Compound & Space group & Case & Method & Volume [Å^3/atom] & lab value \\
\hline
Sr2AgAuAsPO8 & Amm2 & - & DFT (r2SCAN) & 14.7 & - \\
SiSTe & R$\bar{3}$m & biaxial ε$_{∥}$ = -1.5%, (0001) plane & optB86b-vdW & 22.0 & - \\
HfZrCoNi & Amm2 & - & r2SCAN+rVV10 & 15.8 & - \\
ZrNbGe$_{2}$O$_{8}$ & Immm & P = 5 GPa & DFT (r2SCAN) & 10.6 & - \\
InAl$_{3}$Sb$_{4}$ & P3m1 & biaxial ε$_{∥}$ = +3%, (11$\bar{2}$0) plane & DFT-PBEsol & 31.7 & - \\
Ba$_{4}$N$_{2}$HI & R$\bar{3}$m & uniaxially strained by +2.25% along [0001] & DFT (r2SCAN) & 28.3 & - \\
SrAg$_{2}$GeP & I4mm & - & DFT (r2SCAN) & 20.8 & - \\
Hf2CoZnGe2 & P3m1 & - & DFT (LDA) & 15.2 & - \\
Ag$_{2}$ZnPbS$_{4}$ & I$\bar{4}$2m & P = 3 GPa & optPBE-vdW & 23.5 & - \\
Ti$_{2}$C & P4$_{2}$/mnm & - & DFT (r2SCAN) & 13.1 & - \\
Zr$_{2}$CN & Pnnm & - & DFT (LDA) & 12.1 & - \\
InGaTe$_{3}$ & P2$_{1}$/m & - & HSE06+D3(BJ) & 31.5 & - \\
BeAgAuGeO$_{4}$ & I$\bar{4}$ & - & HISS+SOC & 11.8 & - \\
wolframite-type MgMoO$_{4}$ & - & P = 4 GPa & r2SCAN+D3(BJ) & 10.5 & MgMoO4 (C2/m) at ambient pressure: volume 13.23 Å³/atom (293 K, diffraction) \\
InGa$_{2}$BAs$_{4}$ & R3m & biaxial ε$_{∥}$ = -1.6%, (0001) plane & PET-MAD-S 1.6 (machine-learned potential) & 21.2 & - \\
Ag2Zn2In2Se5S & P1 & - & DFT (r2SCAN) & 25.6 & - \\